We ran r2SCAN+rVV10 on SrSb2F12 (space group C2) and found that its heat of formation is -2.88 eV atom⁻¹.
We ran r²SCAN on a random solid solution of ZrxGe1−xO2 (x = 0.975) (space group P21/c) and found that its heat of formation is -3.68 eV atom⁻¹.
When chalcopyrite silver gallium selenide is calculated with r²SCAN, the heat of formation is -0.54 eV atom⁻¹. In experiments on it, the formation enthalpy is -239.4 kJ/mol (298 K, EMF).
We ran r²SCAN on a random alloy of In3Sc3WO12 (space group R-3) and found that its heat of formation is -2.73 eV atom⁻¹.
We ran r2SCAN+rVV10 on a random solid solution of PbxSc1−xS (x = 0.233) (space group Cm) (remark: The cell didn't keep the structure that is given, since its atoms moved up to 2.8 Å from their sites, the atoms of one kind of site moved 0.88 Å together and it was strained by 17%, so its values are those of a distorted form) and found that its heat of formation is -1.78 eV atom⁻¹.
When a random solid solution of MgSe1−xSx (x = 0.244) (space group F-43m) is calculated with r2SCAN+rVV10, the heat of formation is -1.49 eV atom⁻¹.
When a random alloy of V2O4.625Te0.375 (space group Pmmn) is calculated with r2SCAN+rVV10 (remark: The cell didn't keep the structure that is given, since its atoms moved up to 1.3 Å from their sites, so its values are those of a distorted form), the heat of formation is -2.29 eV atom⁻¹.
We ran r2SCAN+rVV10 on a random alloy of ZnTe0.756Se0.244 (space group F-43m) and found that its heat of formation is -0.59 eV atom⁻¹.
When CdZn4S5 (space group P3m1) is calculated with r²SCAN, the heat of formation is -0.92 eV atom⁻¹.
We ran r²SCAN on X1-yttrium orthosilicate and found that its heat of formation is -3.64 eV atom⁻¹. Measurements on Y2SiO5 (C2/c) find a formation enthalpy of -2868 kJ/mol (high-temperature drop solution calorimetry).
When TaCrSe4 (space group P2/m) is calculated with r2SCAN+rVV10, the heat of formation is -0.85 eV atom⁻¹.
When a random solid solution of Sc2Te1.875Se1.125 (space group Fddd) is calculated with r2SCAN+rVV10, the heat of formation is -1.62 eV atom⁻¹.
When a random alloy of HfSe0.75S2.25 (space group P21/m) is calculated with r2SCAN+rVV10, the heat of formation is -1.33 eV atom⁻¹.
When a random alloy of La0.125Y0.875VO4 (space group I41/amd) is calculated with r²SCAN, the heat of formation is -3.29 eV atom⁻¹.
When a random solid solution of FexCo1−xSn2 (x = 0.25) (space group I4/mcm) is calculated with r²SCAN, the heat of formation is 0.12 eV atom⁻¹.
We ran r2SCAN+rVV10 on UTl2O2F4 (space group C2/m) and found that its heat of formation is -2.82 eV atom⁻¹.
When Mo2Zn3O9 (space group P21/m) is calculated with r²SCAN, the heat of formation is -1.93 eV atom⁻¹.
When BaCoGe (space group P4/nmm) is calculated with r2SCAN+rVV10, the heat of formation is -0.36 eV atom⁻¹.
We ran r2SCAN+rVV10 on a random solid solution of AlxV1−xSb (x = 0.733) (space group F-43m) and found that its heat of formation is -0.06 eV atom⁻¹.
When Si5O(PO4)6 (silicon oxide phosphate) (space group R-3) is calculated with r²SCAN, the heat of formation is -2.60 eV atom⁻¹.
When a random solid solution of Ir1−xCox (x = 0.508) (space group Fm-3m) is calculated with r²SCAN, the heat of formation is 0.06 eV atom⁻¹.
When Mg2Si5N8 (space group Cc) is calculated with r²SCAN, the heat of formation is -1.27 eV atom⁻¹.
We ran r²SCAN on a random alloy of Sc0.125Y0.875VO4 (space group I41/amd) and found that its heat of formation is -3.27 eV atom⁻¹.
When UScS4 (space group C2/m) is calculated with r2SCAN+rVV10, the heat of formation is -1.77 eV atom⁻¹.